Computed values

Compound, Space group, System, Method, Remark, Volume [Å³ per atom], experiment
NaGdSe2, R-3m, -1.6% biaxial strain in the (0001) plane, DFT-r2SCAN, -, 25.6, -
Ti2S, P6_3/mmc, -, DFT-r2SCAN, -, 16.1, Ti2S (Pnnm): volume 14.72 Å³/atom (diffraction)
InGaPSb, Pmm2, +3% uniaxial strain along [100], vdW-DF2, -, 31.0, -
ordered Cd0.2Zn0.8Se0.4Te0.6, R3m, -, PET-OMat-S (machine-learned potential), -, 28.4, -
BaPdSb2, Cmcm, -, vdW-DF-cx, -, 27.7, -
ordered AlP0.6As0.4, Imm2, -, GFN1-xTB (tight binding), -, 21.4, -
KNi2Se2, I4/mmm, under 8 GPa, HISS, doubtful: it relaxed to a cell whose proportions differ from the given one's by over 8%, 17.4, KNi2Se2 (I4/mmm) at ambient pressure: volume 20.49 Å³/atom (diffraction)
ZrTeHCl, R3m, -, BEEF-vdW, -, 21.5, -
Cd3SnSe4, I-42m, +2% [100] uniaxial strain, r²SCAN+D3(BJ), -, 30.7, -
MgSn2Bi2, Cmc2_1, -, DFT-PBEsol, -, 28.4, -
strontium metatantalate, C2/m, -, MACE-MPA-0+D3(BJ) (machine-learned potential), -, 14.8, SrTa2O6 (Pnma): volume 13.12 Å³/atom (diffraction)
zinc-blende gallium arsenide, F-43m, -, DFT-HSE06, -, 22.9, volume 22.59 Å³/atom (diffraction)
tin selenide, Fmm2, under 1 GPa, rVV10, -, 29.0, SnSe (Fm-3m) at ambient pressure: volume 27.27 Å³/atom (diffraction)
ScCoFeGe2, I-4m2, -2.25% biaxial strain parallel to (001), DFT-r2SCAN, -, 14.3, -
MgB2GeN4, I-42m, -, rev-vdW-DF2, -, 8.6, -
CdHgS2, P-4m2, at 2 GPa, DFT-PBEsol, -, 24.3, -
Ca4Au2BiP, P2/m, -, DFT-PBEsol, -, 23.9, -
Al4BAs5, R3m, -, DFT-HSE06, -, 21.1, -
TaW4N5, Amm2, -, AM05, -, 10.1, -
ordered Zr0.5Ti0.5CoCuIn, P-4m2, -1.6% biaxial strain parallel to (110), r²SCAN+SOC, -, 14.8, -
ordered Ba3Sr0.5Ca1.5Mg, Imm2, -, DFT-r2SCAN, -, 47.9, -
MgLa2ZrO6, R-3, -, DFT-HSE06, -, 13.1, -
VZn3, Fm-3m, -, DFT-r2SCAN, -, 14.1, VZn3 (Pm-3m): volume 14.24 Å³/atom (diffraction)
HgInPSe, R3m, -, PET-MAD-S 1.6 (machine-learned potential), -, 27.3, -